DFT results

Calculations on the CuAgScY (110) surface [P4mm] (9.5 Å slab) with vdW-DF-cx yield a vacuum work function of 2.77 eV.
Experiment gives undoped SnO2 (rutile, P42/mnm) a band gap of 3.8 eV (powder, UV-vis-NIR diffuse reflectance). With HSE, we obtain for a Mg atom occupying a Sn lattice site (Mg_Sn) in pyrite-type tin(IV) oxide (1-in-16 replacement) a calculated largest spacing between adjacent energy levels near the Fermi level of 1.789 eV, a calculated energy gap between occupied and unoccupied states of 0.336 eV, a M_tot per cell of 2 Bohr magnetons and a largest on-site spin moment of 0.248 Bohr magnetons.